Simulation summary

crystal & symmetry & case & observed & theory & remark & result \\
\hline
Heusler VCo2Ga & - & - & saturation moment per atom = 0.487 μB (L2_1) & r²SCAN & - & net spin moment 0.50 μ_B/atom \\
VPt & P4/mmm & - & - & PBEsol+DMFT & - & highest long-lived on-site d-electron moment in the paramagnetic (PM) phase 0.350 μ_B; maximum instantaneous local moment of a d shell 1.944 μ_B; mass enhancement m*/m 1.397 \\
ε-Bi2O3 & Pccn & - & Bi2O3 (α (bismite), P21/c): refractive index = 2.42 (at 589 nm) & evGW0@PBEsol & - & optical absorption threshold at 10 per micron 4.060 eV; reflectivity at 589 nm 16.03 %; n at 589 nm 2.335; imaginary refractive index (589 nm) 0.000; n at 193 nm 2.405; imaginary refractive index (193 nm) 1.591 \\
Ag7 Cu2 & #162 & at 6 GPa & - & AM05 & - & density of states within about 0.2 eV of the Fermi energy 0.231 states/eV per atom \\
PbB2ZrO6 & R-3 & - & - & LAK & - & cell volume per atom 12.6 A^3/atom \\
Co3 Ge1 Te4 & #121 & - & - & r²SCAN & - & cell volume per atom 26.8 A^3/atom \\
C7H6N4O & #2 & - & - & r2SCAN+D4 & - & E_f 0.08 eV/atom \\
Bi1 Hf2 Sb1 Ti2 & #107 & - & - & vdW-DF-cx & doubtful: it includes the strain energy of another functional's geometry & E_f -0.36 eV/atom \\
V2GaC & P63/mmc & +0.5% uniaxial strain along [1-100] & - & PET-MAD-S 1.6 (machine-learned potential) & - & strain energy per atom 0.214 meV atom⁻¹; uniaxial stress (tension positive) 1.203 GPa \\
Ca1 La1 Ni8 Sr2 & #160 & - & - & vdW-DF-cx & - & density of states within about 0.4 eV of the Fermi energy 0.794 states/eV per atom \\
La2 Mg1 O5 Pb1 & #71 & - & - & r²SCAN & - & density 7.175 g/cm^3; average nearest-neighbor distance 2.269 Å; lattice parameter along the a axis 3.870 Å; lattice constant b 5.988 Å; length of lattice vector c 11.77 Å; mean distance between the lead site and the 10 closest atoms 2.982 Å \\
As1 Ga6 P2 Sb3 & #156 & +1% biaxial strain in the (0001) plane & - & r²SCAN & - & (0001) out-of-plane strain -0.431 % \\
Ba2BiTaO6 & C2/m & -3% biaxial strain in the (010) plane & - & HSE06 & - & cell volume per atom 15.1 A^3/atom \\
S3 Se2 Te1 Zr3 & #8 & -4.5% biaxial strain in the (001) plane & - & r2SCAN+D3(BJ) & - & density of states within about 0.2 eV of the Fermi energy 0.170 states/eV per atom; strain energy per atom 45.18 meV atom⁻¹; average in-plane stress (tensile positive) -6.324 GPa \\
PdPtB & Cm & - & - & PET-MAD-S 1.6 (machine-learned potential) & - & cell volume per atom 13.0 A^3/atom \\
scheelite-type LuVO4 & I41/a & - & LuVO4 (I41/amd): volume = 12.80 Å³/atom (298 K, diffraction) & PBEsol & - & cell volume per atom 11.2 A^3/atom \\
Al2 Ca1 O6 Zr1 & #123 & on the lattice of SrAl2ZrO6 & - & PBEsol & - & electron effective mass 0.61 m0 \\
ordered Nb2In0.5Ga0.5C & #187 & -2.4% biaxial strain in the (0001) plane, other dimensions held & - & r²SCAN & - & average nearest-neighbor distance 2.343 Å; min. Ga–1NN distance 2.784 Å; maximum first-shell Ga–neighbour separation r_max 3.084 Å \\
Ge5 Pb1 & #11 & - & - & MACE-MPA-0 (machine-learned potential) & - & Hill shear modulus 24.73 GPa; VRH-averaged elastic modulus E 64.43 GPa; Poisson's ratio (Hill) 0.303; longitudinal sound velocity vl (polycrystalline) 3.795 km s⁻¹; polycrystalline shear wave velocity 2.019 km s⁻¹; Debye temperature ΘD from the average sound velocity 226.7 K \\
LiTaOsSn & F-43m & - & - & r²SCAN & - & lowest optical-branch frequency at the BZ center (negative for an imaginary mode) 149.4 cm^-1 \\
C3 La2 V2 & #12 & - & - & GAM & - & cell volume per atom 16.2 A^3/atom \\
monoclinic zinc tungsten oxide & - & +2% uniaxial strain along [001] & unstrained ZnWO4 (P2/c): refractive index = 2.19 (single crystal, at 633 nm) & HSE06+BSE & - & binding energy of the lowest zero-momentum exciton 0.465 eV; optical gap (lowest bright exciton) 3.996 eV; refractive index n at 589 nm with electron-hole interaction 2.360 \\
InS & P63/mmc & at 8 GPa & - & GLLB-SC & - & harmonic mean of the directional hole effective masses 0.364 m0 \\
Mg6CdAl & P4/mmm & - & - & PBEsol & - & density of states within about 0.2 eV of the Fermi energy 0.392 states/eV per atom \\
Ni12 Si7 V2 & #147 & - & - & r²SCAN & - & density 6.799 g/cm^3; average nearest-neighbor distance 2.290 Å; lattice parameter along the a axis 9.231 Å; length of lattice vector c 3.319 Å; mean distance between the vanadium site and the 20 closest atoms 2.974 Å \\
ordered Ga0.2Al0.8Sb & #119 & - & - & mTASK & - & harmonic mean of the directional hole effective masses 0.204 m0 \\
Fe1 La2 O6 Rh1 & #148 & - & - & SOGGA & - & net spin moment 0.50 μ_B/atom \\
C10H16N2Se2 & P-1 & at 1 GPa & - & HSE06+D3 & - & calculated band-gap energy 3.47 eV \\
C1 Ga1 Hf3 & #221 & - & - & LDA & - & Poisson's ratio (Hill) 0.289; longitudinal sound velocity vl (polycrystalline) 4.774 km s⁻¹; polycrystalline shear wave velocity 2.601 km s⁻¹; Debye temperature ΘD from the average sound velocity 337.8 K \\
Hf2 Nb1 O8 V1 & #35 & - & - & PBEsol & - & cell volume per atom 11.6 A^3/atom \\
Nb3W & Immm & - & - & PET-OMat-S (machine-learned potential) & - & cell volume per atom 17.7 A^3/atom \\
ordered Ga0.25In0.5Al0.25N & #123 & - & - & r²SCAN & - & cell volume per atom 11.0 A^3/atom \\